Simulation summary

With DFT-PBEsol, we obtain for gallium arsenide (I-4m2, #119) a density of 5.287 g/cm³, a mean distance to the nearest neighbour of 2.453 Å and a mean distance from As to its 4 nearest neighbours of 2.453 Å. In experiments on GaAs (cubic, F-43m), the density is 5.31 g/cm³ (298 K). Calculations on NaSnP (P63mc) with DFT-r2SCAN yield a lattice constant a of 3.906 Å and a lattice constant c of 11.62 Å. As measured, it has a = 3.882, c = 11.68 Å (298 K, powder XRD).